DFT results

DFT-PBEsol run on cubic TiZrCaBaO6 (F-43m) (remark: without LO-TO splitting) finished: top optical phonon = 823 cm-1
Tersoff (force field) run on 18H-carborundum, biaxial ε∥ = -2%, (11-20) plane finished: energy relative to the unstrained cell = 15.16 meV/atom, mean in-plane stress, positive in tension = -12.47 GPa
DFT (LDA) run on monoclinic InCu2YO4 (C2/m) (remark: doubtful) finished: hole mass (harmonic mean over directions) = 3.103 m_e
SevenNet-l3i5 (machine-learned potential) run on Cu2PdSn (Fm-3m) finished: lowest optical phonon at the zone centre (negative if imaginary) = 78.64 cm⁻¹
RPBE run on tetragonal MoC (molybdenum monocarbide) (P4/nmm), at 10 GPa finished: density of states within about 0.2 eV of the Fermi level = 0.508 states/eV per atom, mean Fermi velocity = 6.090 10⁵ m/s
DFT-PBE run on trigonal AgKBr2 (P-3m1), biaxial ε∥ = +1.5%, (0001) plane finished: calculated band gap = 2.25 eV
DFT-PBE run on Cs2TiGe3O9 (P63/m), +1.5% biaxial strain in the (0001) plane, other dimensions held finished: hole mass (harmonic mean over directions) = 3.310 m_e, energy relative to the unstrained cell = 2.267 meV/atom, mean in-plane stress, positive in tension = 1.723 GPa
DFT-PBEsol run on tetragonal WSO6 (P4mm) (remark: without LO-TO splitting) finished: top optical phonon = 1227 cm-1
PET-OMat-S (machine-learned potential) run on cubic NbLi3S4 (P-43m), cell parameters taken from Li3CrS4 finished: longitudinal speed of sound in a polycrystal = 4.221 km/s, transverse speed of sound in a polycrystal = 2.662 km/s, elastic Debye temperature = 294.5 K
DFT-PBEsol run on V2AsPO8 (I-4) finished: volume = 17.6 Å³/atom
PBEsol0 run on wurtzite indium monoarsenide (P63mc) finished: calculated band gap = 0.98 eV; vs observed: InAs (wurtzite, P63mc): band gap 0.48 eV (nanostructure, 10 K, polarized photocurrent spectroscopy)
DFT (LDA) run on BN (boron nitride), sheet (remark: without LO-TO splitting) finished: top optical phonon = 1396 cm-1
DFT-r2SCAN run on rhombohedral Ni3MnCs4F12 (R-3m) (remark: doubtful) finished: mean electron mass = 8.10 m_e
r2SCAN+D3(BJ) run on monoclinic BiCl (bismuth(I) chloride) (C2/m) finished: hole mass (harmonic mean over directions) = 0.329 m_e
DFT-PBEsol run on δ-vanadium(III) nitride finished: density of states within about 0.2 eV of the Fermi level = 0.800 states/eV per atom, mean Fermi velocity = 4.526 10⁵ m/s
DFT-PBEsol run on rock salt caesium chloride finished: static permittivity = 6.0; vs observed: CsCl (Pm-3m): static permittivity 7.2 (infrared reflectivity oscillator fit)
DFT-HSE06 run on Sn2GeSiO8 (Cmmm), +4.5% biaxial strain in the (001) plane finished: calculated band gap = 2.42 eV
DFT-r2SCAN run on GaInSb2 (P3m1) finished: calculated band gap = 0.00 eV; vs observed: Ga0.5In0.5Sb (alloy, F-43m): band gap 0.34 eV
DFT-PBEsol run on monoclinic Ge3Si3P8 (Pm) finished: energy of formation = 0.13 eV/atom
PET-OMat-S (machine-learned potential) run on tetragonal MnCuSb (I-4m2) finished: volume = 19.0 Å³/atom
Stillinger-Weber (force field) run on zinc-blende HgSe (F-43m) finished: shear modulus (Hill average) = 18.81 GPa, Young's modulus (Hill average) = 50.32 GPa, elastic constant C11 = 70.47 GPa, elastic constant C12 = 42.16 GPa, elastic constant C44 = 22.76 GPa, Poisson's ratio (Hill average) = 0.337; vs observed: shear modulus 14.8 GPa (isotropic average of measured elastic constants), C11 62.2 GPa (zinc blende, 292 K, ultrasound), C12 43.1 GPa (at 300 K, by pulse-echo sound-velocity measurements), C44 22.01 GPa (300 K, 10 MHz ultrasonic pulse-echo), Poisson's ratio 0.361 (isotropic average of measured elastic constants)
MS2 run on 2H-gallium monosulfide, starting from the P63/mmc structure (remark: doubtful: it includes the strain energy of another functional's geometry) finished: energy relative to the P-6m2 structure = -0.72 meV/atom
DFT-PBE run on rhombohedral AlGa2ScO6 (R3) finished: calculated band gap = 3.83 eV
DFT (LDA) run on monoclinic Ta3CN2 (Cm) (remark: doubtful: it includes the strain energy of another functional's geometry) finished: energy of formation = -1.31 eV/atom